Simulation summary

At the r²SCAN+U level, Ba₂FeTcO₆ (#123) shows an E_form of -2.41 eV/atom.

At the PBE level, lithium monophosphide (LiP) (#14) shows an E_form of -0.55 eV/atom.

At the r²SCAN+U level, lanthanum cobalt oxide (LaCoO₃) (#55) shows an E_form of -2.52 eV/atom. Measurements on LaCoO3 (R-3c) find a formation enthalpy of -1232 kJ/mol (powder, 298.15 K, acid solution calorimetry).

According to r²SCAN+rVV10, HgBr2 (Pnma) has an E_form of -0.53 eV/atom. Experimentally, HgBr2 (Cmc21) has a formation enthalpy of -169.6 kJ/mol (298 K).

At the r²SCAN+U+rVV10 level, Rb₂V₂HCl₅ (#38) shows an E_form of -1.65 eV/atom.

At the PBE level, LiLa₄CuO₈ (#65) shows an E_form of -2.74 eV/atom.

At the r2SCAN level, Ni₂Te (#166) shows an E_form of -0.12 eV/atom.

According to r2SCAN, copper cobalt sulfide (CuCo₂S₄) (#227) has an E_form of -0.52 eV/atom.

According to r2SCAN, NaAlSi (#216) has an E_form of 0.03 eV/atom.

At the r2SCAN level, EuPd₂Si₂ (#139) shows an E_form of -0.85 eV/atom.

At the r²SCAN+rVV10 level, CaBr2 (C2/c) shows an E_form of -2.28 eV/atom. Measurements on CaBr2 (Pnnm) find a formation enthalpy of -682.8 kJ/mol.

At the r²SCAN+rVV10 level, Cs3As11 (P1) (no spin) shows an E_form of -0.35 eV/atom.